- ScV2N2Br (P-6m2, no. 187): PW91 calculated E_g 0.00 eV
- Ge7C (Amm2, no. 38): GFN1-xTB (tight binding) (remark: without LO-TO splitting) maximum zone-center phonon frequency (no LO-TO splitting) 378 cm⁻¹
- ZrSi2GeO8 (P-1, no. 2), under 12 GPa: r²SCAN a-axis lattice constant 4.359 Å, b 5.134 Å, unit cell dimension c 5.139 Å, theoretical density 5.390 g/cm³, mean distance to the closest neighbouring atom 1.787 Å, mean distance d_avg of the 6 nearest atoms from the Zr site 2.043 Å
- Al4TeSe2S (P3m1, no. 156): PBE+D3(BJ) c13 10.09 GPa, c33 36.43 GPa, c44 9.27 GPa, isotropic Poisson ratio (VRH) 0.246
- WMo2N3 (P6_3/mmc, no. 194): r²SCAN theoretical density 11.51 g/cm³, mean distance to the closest neighbouring atom 2.171 Å, a-axis lattice constant 2.849 Å, unit cell dimension c 17.16 Å
- BaPd2Bi2 (P4/mmm, no. 123): PBEsol density of states within about 0.2 eV of the Fermi energy 0.492 states/eV per atom, Hill shear modulus 23.74 GPa, aggregate Young's modulus Y (VRH) 62.85 GPa, c11 104.5 GPa, c12 27.62 GPa, c13 43.30 GPa
- Sr4Y2Ni2O9 (Fmmm, no. 69): PBE+U total magnetic moment per atom 0.00 μB/atom
- MgZnO2 (R-3m): rigid-ion Morse (force field) Hill shear modulus 106.8 GPa, aggregate Young's modulus Y (VRH) 267.1 GPa, relative energy E_rel (reference: Pmc21 structure) -94.60 meV/atom
- half-Heusler LiMgP: GW (G₀W₀@PBE) calculated E_g 2.33 eV; vs measured: band gap = 2.43 eV (optical)
- tin dioxide (P4_2/nmc, no. 137): RPBE calculated lowest direct band-gap energy E_dir 0.399 eV; vs measured: SnO2 (rutile, P42/mnm): band gap = 3.8 eV (powder, UV-vis-NIR diffuse reflectance)
- In5AlN6 (P-4m2, no. 115), biaxially strained by +1.5% in the (001) plane: GFN1-xTB (tight binding) volume 16.6 Å^3/atom
- Ag3Sb (Pm-3m, no. 221), under 20 GPa: PBEsol density of states within about 0.2 eV of the Fermi energy 0.265 states/eV per atom
- CuBiO2 (Immm), -0.75% biaxial strain in the (010) plane: r²SCAN hole conductivity effective mass (directional harmonic mean) 1.368 mₑ, E(ε) − E(0) 1.305 meV/atom, mean in-plane stress σ_∥ (positive = tensile) -1.474 GPa
- layered lithium cobalt oxide (R-3m, no. 166): LAK volume 8.2 Å^3/atom; vs measured: volume = 8.04 Å³/atom (298 K, diffraction)
- PtPdF8 (C2, no. 5), -0.5% [100] uniaxial strain: PET-MAD-S 1.6 (machine-learned potential) volume 12.7 Å^3/atom
- W2Se3Te, 2D form, ε_yy = +2.25%, other strain components zero, y in-plane and ⊥ shortest lattice vector: PBE0@PBE calculated E_g 2.38 eV
- AgNaBr2 (R-3m): PBEsol ΔE_f -1.02 eV atom⁻¹
- Si3GeSn2 (Imm2, no. 44), biaxially strained by +2% in the (001) plane: PBE E(ε) − E(0) 6.270 meV/atom, mean in-plane stress σ_∥ (positive = tensile) 1.991 GPa
- WSSe (P-6m2), -2% biaxial strain in the (0001) plane: PBE+D3(BJ) static k value 12.7
- La2ScTiO6 (P4/mmm, no. 123), under 6 GPa: PBEsol total magnetic moment per atom 0.00 μB/atom
- Fe4Co3Pt (P4/mmm), -2% biaxial strain in the (100) plane: EAM (force field) E(ε) − E(0) 4.717 meV/atom, mean in-plane stress σ_∥ (positive = tensile) -3.179 GPa
- ScGaN2 (P3m1, no. 156): GW (G₀W₀@PBE) calculated E_g 2.89 eV
- Bi2AsSb3Se4Te5, 2D form, uniaxial strain ε_xx = +2.4%, x ∥ shortest lattice vector: HSE06@PBE calculated lowest direct band-gap energy E_dir 1.054 eV
- Bi2Te2ClI (P3m1, no. 156): PBE+D3(BJ) Hill shear modulus 12.32 GPa, aggregate Young's modulus Y (VRH) 31.24 GPa, c11 47.29 GPa, c12 17.69 GPa, c13 13.79 GPa
- Zn2Hg2S3Se (Pmm2, no. 25), +1.6% uniaxial deformation along [100], cell otherwise fixed: PBE (remark: doubtful: the gap is so narrow that the bands may be inverted) CBM effective mass 0.04 mₑ
- Ga2AlN3 (Immm, no. 71): PBEsol Hill shear modulus 168.6 GPa, aggregate Young's modulus Y (VRH) 410.8 GPa
- Ge2TiSnO6 (P4mm, no. 99): PBEsol theoretical density 5.271 g/cm³, mean distance to the closest neighbouring atom 1.974 Å, a-axis lattice constant 3.750 Å, unit cell dimension c 9.136 Å, average Ge-site bond length (first coordination sphere) 2.679 Å
- IrCo3 (Pm-3m, no. 221), constrained to the TaCo3 lattice: r²SCAN (remark: doubtful; without LO-TO splitting) maximum zone-center phonon frequency (no LO-TO splitting) 249 cm⁻¹
- InAlO3 (R3m): mBJ calculated E_g 4.17 eV
- Ga2AlPAs2 (Cm, no. 8), biaxially strained by -2% in the (001) plane: GFN1-xTB (tight binding) volume 22.2 Å^3/atom
- LuScO3 (R3m), -1.5% uniaxial strain along [0001]: PET-OMat-S (machine-learned potential) (remark: without LO-TO splitting) maximum zone-center phonon frequency (no LO-TO splitting) 621 cm⁻¹
- GdRu4Sb12 (Im-3, no. 204): PBE+U total magnetic moment per atom 0.41 μB/atom